Rb$_2$ZnCl$_2$F$_2$ (I4/mmm, #139) | r2SCAN with spin–orbit coupling | SOC-induced valence-band spin splitting 0.00 meV | k-linear spin-splitting coefficient of the valence band 0.00 eV Å | energy separation of the spin-split conduction bands 0.00 meV | conduction-band spin-splitting constant α 0.00 eV Å
Ti4PdAl5 (P4/mmm) | r2SCAN | Pd-site V$_{zz}$ 6.16 ×10²¹ V/m² | EFG asymmetry parameter η at the Pd site 0.00 | Pd NQCC (absolute value) 98.3 MHz | highest ν$_{NQR}$(Pd) 29.5 MHz
KCO$_2$N$_5$ (P2$_1$/c, #14) | r2SCAN | average volume per atom 14.0 A^3/atom; vs lab value: volume 13.94 Å³/atom (200 K, diffraction)
CoO$_2$ (Pnnm, #58) | r2SCAN+U | plasma frequency ω$_p$ 0.54 eV | √⟨v_F²⟩ 2.25 ×10⁵ m/s | bulk resistivity × electron mean free path 397 ×10⁻¹⁶ Ω m² | smallest principal plasma frequency 0.34 eV | largest principal plasma frequency 0.80 eV | ρ$_{0λ}$ along the best axis 201 ×10⁻¹⁶ Ω m²
Cs$_2$RbMn$_3$Cl$_9$ (R$\bar{3}$m, #166) | r2SCAN+U+rVV10 | electron band mass 6.70 m0
Pa3B2C4 (Immm) | r2SCAN | interband imaginary permittivity ε″ at 0.5 eV 35 | interband imaginary permittivity ε″ at 0.75 eV 28 | interband imaginary permittivity ε″ at 1 eV 17 | interband imaginary permittivity ε″ at 1.25 eV 15 | interband imaginary permittivity ε″ at 1.5 eV 16 | interband imaginary permittivity ε″ at 2 eV 17
SrSnTeSe (Pmm2, #25) | r2SCAN+rVV10 | hydrostatic pressure coefficient of the energy gap -56.3 meV/GPa | computed ∂E$_g$/∂(ln V) 2.00 eV | computed volume deformation potential of the minimum direct band gap 2.04 eV | bulk modulus 35.4 GPa
Ba$_3$MnSn$_2$O$_9$ (P$\bar{3}$m1, #164) | r2SCAN+U shifted to the HSE06 gap | computed absorption onset relative to the band gap 0.55 eV | lowest photon energy with direct absorption coefficient α$_{dir}$ ≥ 10 μm⁻¹ 2.98 eV | direct optical absorption coefficient α at λ = 589 nm 0.00 per μm | maximum theoretical PV efficiency for a 0.5-micrometer-thick absorber (direct absorption only) 8.5 %